{"compound": "tetragonal LaMnFeSn2", "space_group": "I-4m2", "method": "HSE03", "remark": "not the ground state", "theoretical VBM–CBM gap [eV]": 0.00}
{"compound": "monoclinic CoZnSi", "space_group": "P21/m", "method": "DFT (PBEsol)", "intrinsic resistivity at 300 K [μΩ-cm]": 18.0}
{"compound": "monoclinic K3Rh3TeSe5", "space_group": "Cm", "method": "r2SCAN meta-GGA", "theoretical VBM–CBM gap [eV]": 1.00}
{"compound": "tetragonal BaYAg2", "space_group": "P4/mmm", "method": "HSE06 hybrid DFT", "theoretical VBM–CBM gap [eV]": 0.00}
{"compound": "orthorhombic ordered Mg0.25Hg0.5Zn0.25Te", "space_group": "Pmm2", "method": "HSE12", "isotropic aggregate V_S [km s⁻¹]": 1.646, "elastic-constant Debye temperature T_D [K]": 171.0}
{"compound": "trigonal HgAlSF", "space_group": "P3m1", "method": "rVV10", "elastic stiffness coefficient c33 [GPa]": 25.02, "elastic stiffness coefficient c44 [GPa]": 3.89, "ν_VRH": 0.295}
{"compound": "tetragonal Cs2CaZnAs2", "space_group": "P-4m2", "method": "HSE06 hybrid DFT", "highest Gamma-point phonon wavenumber of the calculated cell [1/cm]": 248.6}
{"compound": "rhombohedral ordered ScTe0.5S0.5", "space_group": "R3m", "system": "+2% equibiaxial strain in (11-20)", "method": "vdW-DF", "mean magnitude of the group velocity on the Fermi surface [10⁵ m/s]": 2.333, "strain energy [meV/atom]": 8.146, "mean in-plane stress σ_∥ (positive = tensile) [GPa]": 2.828}
{"compound": "monoclinic ordered ZnGeP0.5As1.5", "space_group": "C2", "method": "HSE06 hybrid DFT", "theoretical VBM–CBM gap [eV]": 1.30}
{"compound": "C40 chromium disilicide", "system": "-1% equibiaxial strain in (0001)", "method": "HSE06 hybrid DFT", "theoretical lowest direct band-gap energy E_dir [eV]": 1.673, "strain energy [meV/atom]": 3.621, "mean in-plane stress σ_∥ (positive = tensile) [GPa]": -5.125, "lab value": "unstrained CrSi2 (P6222): smallest direct gap 0.67 eV (optical absorption)"}
{"compound": "trigonal Ga2AlN3", "space_group": "P3m1", "system": "ε_[0001] = +3%, uniaxial", "method": "HSE06 hybrid DFT", "theoretical lowest direct band-gap energy E_dir [eV]": 3.346, "lab value": "Ga2AlN3 (alloy, P63mc): band gap 4.09 eV (film, photoluminescence peak)"}
{"compound": "tetragonal VPd2Pt", "space_group": "P4/mmm", "method": "HSE06 hybrid DFT", "atomic volume [Å^3/atom]": 14.7}
{"compound": "SrCdF4", "space_group": "I41/a", "method": "PET-MAD-S 1.6+D3(BJ) (machine-learned potential)", "remark": "doubtful", "Voigt–Reuss–Hill shear modulus [GPa]": 23.68, "aggregate Young's modulus Y (VRH) [GPa]": 65.29, "elastic stiffness coefficient c11 [GPa]": 148.6, "elastic stiffness coefficient c12 [GPa]": 59.53, "elastic stiffness coefficient c13 [GPa]": 64.35, "elastic stiffness coefficient c33 [GPa]": 132.9}
{"compound": "NbPd2Al", "space_group": "P4/mmm", "system": "at 4 GPa", "method": "MACE-MPA-0 (machine-learned potential)", "minimum optical phonon frequency ω_min at the Γ point (imaginary modes negative) [1/cm]": 109.8}
{"compound": "monoclinic VCrNi10", "space_group": "C2/m", "method": "DFT (PBEsol)", "energy relative to the composition-weighted average of CrNi5 and VNi5 in their Cmmm forms [meV/atom]": -0.654, "ν_VRH": 0.301, "polycrystalline longitudinal sound velocity [km s⁻¹]": 6.471, "isotropic aggregate V_S [km s⁻¹]": 3.453, "elastic-constant Debye temperature T_D [K]": 523.7}
{"compound": "HgP2", "space_group": "Pna21", "system": "-1.5% uniaxial strain along [001]", "method": "DFT (PBEsol)", "strain energy [meV/atom]": 1.024, "longitudinal stress in uniaxial tension (+) or compression (−) [GPa]": -0.959}